Computed values

* monoclinic CdCsInTe₃ (C2/c, no. 15): GGA-PBEsol ΔH_f -0.60 eV atom⁻¹
* tetragonal CdMoTeO₆ (cadmium telluromolybdate) (P4̄2₁m, no. 113): r²SCAN calculated band gap 3.55 eV [lab value: band gap 3.59 eV (tetragonal)]
* hexagonal Mn₃Sn (P6₃/mmc, no. 194): vdW-DF-cx elastic constant C33 256 GPa, elastic constant C44 35.8 GPa, elastic constant C66 71.3 GPa [lab value: C33 165.3 GPa (hexagonal kagome, antiferromagnetic, single crystal, 300 K, resonant ultrasound spectroscopy), C44 52 GPa (hexagonal kagome, antiferromagnetic, single crystal, 300 K, resonant ultrasound spectroscopy), C66 50.8 GPa (hexagonal kagome, antiferromagnetic, single crystal, 300 K, resonant ultrasound spectroscopy)]
* Cs2Ba3(P2O7)2 (P212121): revPBE a 9.149 angstrom, length of lattice vector b 10.109 angstrom, c 19.240 angstrom [lab value: a = 9.017, b = 9.606, c = 18.689 Å (296 K, diffraction, on the paper's own axes)]
* 1T-titanium diselenide: BLYP (remark: it relaxed far from the starting structure; from a calculation that gave no moduli) elastic constant C11 52.3 GPa, elastic constant C12 11.5 GPa, elastic constant C13 0.0 GPa, elastic constant C33 0.0 GPa, elastic constant C44 0.0 GPa, elastic constant C66 20.4 GPa [lab value: C11 120 GPa, C12 42 GPa (trigonal, single crystal, inelastic neutron scattering), C33 39 GPa, C44 14.3 GPa (trigonal, single crystal, inelastic neutron scattering), C66 39 GPa (trigonal, single crystal, inelastic neutron scattering)]
* A15 GaMo₃ (Pm3̄n, no. 223): PBE+D3 ΔH_f -0.19 eV atom⁻¹ [lab value: formation enthalpy -66.4 kJ/mol (powder, high-temperature direct synthesis calorimetry)]
* NaCl-type lanthanum nitride: r²SCAN+rVV10 cohesive energy 6.10 eV atom⁻¹ [lab value: cohesive energy 1205 kJ/mol (heats of formation)]
* orthorhombic Au₃Y (Pmmn, no. 59): HSE06+D3 cell volume per atom 18.7 Å^3/atom
* Li2O (Fm-3m): LDA calculated band gap 4.96 eV [lab value: band gap 8.0 eV (single crystal)]
* rock-salt MgS (Fm-3m): B3LYP ε_∞ 4.81 [lab value: electronic permittivity 5.1 (rock salt)]
* filled skutterudite Fe₄LaSb₁₂: PBE+D3 a 9.068 angstrom [lab value: a = 9.139 Å (filled skutterudite)]
* hexagonal Mn₂Ta (P6₃/mmc, no. 194): vdW-DF-cx cell volume per atom 12.8 Å^3/atom [lab value: volume 13.26 Å³/atom (diffraction)]
* orthorhombic Au₂V (Cmcm, no. 63): r²SCANh local spin moment on V 2.35 μB
* Os (P63/mmc): r²SCAN+D4 elastic constant C33 902 GPa, elastic constant C44 278 GPa, elastic constant C66 278 GPa [lab value: C33 819.9 GPa (single crystal, 300 K), C44 259.2 GPa (single crystal, 300 K), C66 268 GPa (single crystal)]
* rock-salt strontia: GGA-PBE elastic constant C33 160 GPa, elastic constant C44 54.4 GPa, elastic constant C66 54.4 GPa [lab value: C44 56 GPa (NaCl type, single crystal, 298 K, adiabatic)]
* orthorhombic strontium hafnate (Pnma, no. 62), on the r2SCAN structure: G0W0 and the Bethe-Salpeter equation, for the lowest exciton, which may be dark or indirect calculated E_g,opt 6.00 eV [lab value: SrHfO3 (Pnma): band gap 6.1 eV (film, spectroscopic ellipsometry)]
* YAG (Y3Al5O12) (Ia-3d): vdW-DF2 elastic constant C33 292 GPa, elastic constant C44 105 GPa, elastic constant C66 105 GPa [lab value: C44 115 GPa (ultrasonic velocities)]
* galena (lead sulphide): AM05 longitudinal velocity of sound 3.64 km s⁻¹, shear-wave speed 2.06 km s⁻¹, T_D 223 K [lab value: longitudinal speed of sound 3.649 km/s (295 K, Voigt-Reuss-Hill average of measured elastic constants), transverse speed of sound 1840 m/s (cubic, 298 K), Debye temperature 229 K (rock salt, 300 K)]
* pyrite-type manganese diselenide (Pa3̄, no. 205): r²SCAN+D4 ΔH_f -0.66 eV atom⁻¹ [lab value: formation enthalpy -180.5 kJ/mol, or -0.6236 eV/atom (single crystal, 298.15 K, recalculated from 630-760 K with estimated heat capacity, emf)]
* ScAlO3 perovskite (Pnma): RPBE elastic constant C33 360 GPa, elastic constant C44 105 GPa, elastic constant C66 138 GPa
* NaLuS2 (R-3m): GGA-PBE a 3.905 angstrom, c 20.027 angstrom [lab value: a = 3.887, c = 19.706 Å (diffraction)]
* AgI (F-43m), on the r2SCAN+rVV10 structure: r²SCAN+rVV10 with independent particles and HSE06's gap, at long wavelengths RI 2.15, birefringence δ 0.000 [lab value: refractive index 2.22 (sphalerite, at 589 nm); AgI (iodyrite, P63mc): size of the birefringence 0.01 (single crystal, at 589 nm)]
* spinel zinc manganite: revPBE local spin moment on Mn 3.14 μB
* Heusler Pd₂SnTi: AM05 ΔH_f -0.64 eV atom⁻¹
* NaYbP2S6 (P-1): BLYP local spin moment on Yb 0.49 μB
* tetragonal AlGeNd (I4₁md, no. 109): r²SCAN c 14.662 angstrom [lab value: a = 4.236, c = 14.657 Å (LaPtSi-type tetragonal, 300 K, powder XRD)]
* orthorhombic Ni₂Si (dinickel silicide) (Pnma, no. 62): revTPSS ΔH_f -0.63 eV atom⁻¹ [lab value: formation enthalpy -34.1 kcal/mol (orthorhombic, 298 K)]
* wurtz-kesterite Li₂Se₄SnZn: PBE0 calculated minimum direct energy gap 3.27 eV [lab value: band gap 1.87 eV (monoclinic)]
* CeSi (Pnma): MACE-MPA-0 (a learned potential that was trained on PBE), at its own relaxed structure and not DFT's ΔH_f -0.66 eV atom⁻¹
* portlandite hydrated lime: BLYP (remark: the highest polar mode's) zone-center TO phonon frequency 3694 1/cm
* orthorhombic BaIn₂La₂S₇ (Pbam, no. 55): LDA ΔH_f -1.63 eV atom⁻¹
* pyrite-type osmium disulfide (Pa3̄, no. 205): SCAN cell volume per atom 14.8 Å^3/atom [lab value: volume 14.79 Å³/atom (diffraction)]